{"formula": "tetragonal Ba2MnO2Cl2", "sg": "I4/mmm", "case": "keeping the Sr2MnO2Cl2 lattice", "xc": "r2SCAN+rVV10", "calculated E_g [eV]": 0.00}
{"formula": "monoclinic CsNaCdO2", "sg": "C2/m", "xc": "r2SCAN+D3(BJ)-ATM", "remark": "doubtful", "directional harmonic mean hole mass ⟨1/m_h*⟩⁻¹ [mₑ]": 2.421}
{"formula": "Ti2RhPtGa2", "sg": "P-6m2", "case": "+1.6% biaxial strain in the (0001) plane", "xc": "SevenNet-l3i5 (machine-learned potential)", "strain energy [meV per atom]": 6.592, "half-trace of the in-plane stress tensor (compression negative) [GPa]": 4.230}
{"formula": "rhombohedral Er2BiTe", "sg": "R-3m", "case": "at 4.5 gigapascals", "xc": "MS-PBEl", "magnetization M [Bohr magnetons per atom]": 1.32}
{"formula": "trigonal Pb4Sn2SeTe5", "sg": "P3m1", "xc": "rSCAN", "remark": "doubtful: it includes the strain energy of another functional's geometry", "ΔE_f [eV per atom]": -0.43}
{"formula": "rhombohedral LaLiSTe", "sg": "R-3m", "xc": "PET-OMat-S (machine-learned potential)", "remark": "without LO-TO splitting", "top zone-centre optical mode [cm⁻¹]": 301}
{"formula": "monoclinic K2LaYO4", "sg": "P2/m", "xc": "BLYP", "directional harmonic mean hole mass ⟨1/m_h*⟩⁻¹ [mₑ]": 1.228}
{"formula": "trigonal Ca2MgSe3", "sg": "P-3m1", "case": "keeping the Ca2MgS3 lattice", "xc": "PBEsol", "lowest ω_opt(Γ) (< 0 if imaginary) [cm⁻¹]": 117.7, "average high-frequency dielectric constant": 6.479, "direction-averaged n(0)": 2.546, "refractive index difference n_e − n_o": 0.007}
{"formula": "B5N3PAs", "sg": "Imm2", "xc": "TASK", "CBM effective mass [mₑ]": 0.32}
{"formula": "tetragonal CuCd2GaS4", "sg": "I-4", "xc": "PBEsol", "calculated minimum direct energy gap [eV]": 0.593}
{"formula": "magnesite (MgCO3)", "case": "at 15 gigapascals", "xc": "optPBE-vdW", "mean atomic volume [Å³/atom]": 8.6, "expt.": "MgCO3 (R-3c) at ambient pressure: volume = 9.31 Å³/atom (297 K, diffraction)"}
{"formula": "NbNi2", "sg": "Cmcm", "xc": "MACE-MPA-0 (machine-learned potential)", "remark": "without LO-TO splitting", "top zone-centre optical mode [cm⁻¹]": 226}